[r²SCANh] zinc pyrovanadate (Zn₂V₂O₇) in P1̄, no. 2, spin polarization neglected: theoretical energy gap = 3.71 eV
[r²SCAN] Mo₂NiPt₃ intermetallic in Pmmn, no. 59, neutral Va_{Ni} center, Ni-rich limit: formation energy E_f = 2.06 eV
[r²SCAN+rVV10] barium oxide Ba₂O in P3̄m1, no. 164, (202̄1) surface: workfunction = 2.57 eV
[HSE06] thallium gallium arsenide TlGa₁₁As₁₂ in P3m1, no. 156: theoretical energy gap = 1.01 eV
[r²SCAN] KSm₃Ni₂Cu₆Si₆As₂ in P4̄m2, no. 115 (remark: 4f levels left out): theoretical energy gap = 0.00 eV
[r²SCAN] Be₃₁GeTe₃₂ in P4̄3m, no. 215: ΔE_f = -0.43 eV per atom
[HSE06] Cd3BeSe4 in P-43m: theoretical min. direct gap = 2.12 eV, theoretical electronic band gap E_g with SOC included = 1.98 eV
[r²SCAN] HfGaAl₂ intermetallic in I4/mmm, no. 139, (213) surface: surface energy = 1.75 J/m²
[r²SCAN] GeSi in P-6m2: ΔE_f = 0.03 eV per atom
[r²SCAN] ZrNbGa₄ intermetallic in C2/m, no. 12: G = 71 GPa, Young's modulus (Y) = 179 GPa
[HSE06] KLaSiO₄ in Pnma, no. 62: theoretical min. direct gap = 5.45 eV, theoretical electronic band gap E_g with SOC included = 5.44 eV, mass per unit volume = 3.98 g/cc, decomposition energy ΔE_d (compound minus competing phases) = 24 meV/atom
[PBEsol] KAg3GaTa3O12 in P21/m, neutral O vacancy: total magnetic moment change ΔM upon vacancy formation = -2.19 μ_B
[r²SCAN] ZrAu₄Al₂ intermetallic in I4/mmm, no. 139, (001) surface: surface energy = 1.06 J/m²
[DD-r²SCANH with spin-orbit coupling] indium gallium aluminum oxide InGaAl₂O₆ in C2/c, no. 15: theoretical energy gap = 5.08 eV
[r²SCAN] manganese cobalt rhodium antimonide MnCoRhSb in F4̄3m, no. 216: bulk modulus B = 173 GPa
[r²SCAN+rVV10] Hg2(HF)(OH)2F2 in P21, (001) surface: electron affinity at the semilocal level = 5.19 eV, ionisation potential from a semi-local functional = 7.02 eV
[r²SCAN] BaAuSi in P63/mmc: bulk modulus B = 61 GPa
[r²SCAN] wolframite-type magnesium tungstate: volume = 10.9 Å³ per atom [observed: volume 10.98 Å³/atom (diffraction)]
[HSEsol] Au₇In₈SbSe₁₆ in Pm, no. 6: ΔE_f = -0.40 eV per atom
[B3LYP] TlCu₁₂Al₁₁Te₁₂S₁₂ in P1, no. 1: theoretical electronic band gap E_g with SOC included = 1.33 eV, mass per unit volume = 4.51 g/cc, decomposition energy ΔE_d (compound minus competing phases) = 129 meV/atom
[r²SCAN] CuMgSiPN₄ in I4̄, no. 82: bulk modulus B = 203 GPa
[r²SCAN] Ta2W2As in P4/nmm: ΔE_f = -0.24 eV per atom
[r²SCAN] TiNi₈Zn₃ intermetallic in Pmma, no. 51: volume = 11.4 Å³ per atom
[HSE06] lutetium yttrium oxide LuYO₃ in R3̄, no. 148: theoretical energy gap = 5.98 eV
[r²SCAN] Cr₃C₆Te₄ in P3̄m1, no. 164, neutral Va_{C} center: total magnetic moment change ΔM upon vacancy formation = -0.23 μ_B
[r²SCAN] ordered Cd₀.₅Zn₀.₅P₂ in P2₁/c, no. 14: bulk modulus B = 68 GPa
[r²SCAN] MoHg₇As₇P₆ in R3, no. 146: mass per unit volume = 6.76 g/cc, decomposition energy ΔE_d (compound minus competing phases) = 216 meV/atom, cohesive energy = 2.23 eV per atom
[r²SCAN+rVV10] CsAsSeS₅ in Pmn2₁, no. 31: ΔE_f = -0.38 eV per atom
[r²SCAN] Li₃Ni₂Zn₈ intermetallic in I4̄3m, no. 217: G = 29 GPa, Young's modulus (Y) = 78 GPa
[r²SCAN] calcium samarium platinum hydride Ca₄Sm₆Pt₆H in P3̄1m, no. 162, spin polarization neglected: mass per unit volume = 9.44 g/cc, N(E_F) = 0.473 per eV per atom
[r²SCAN] yttrium hafnium tantalum oxide YHfTaO₆ in P2₁/c, no. 14: ΔE_f = -3.62 eV per atom
[r²SCAN] NiCu₂In₅Sn intermetallic in P3m1, no. 156: mass per unit volume = 7.93 g/cc, decomposition energy ΔE_d (compound minus competing phases) = 12 meV/atom, cohesive energy = 3.17 eV per atom, N(E_F) = 0.36 per eV per atom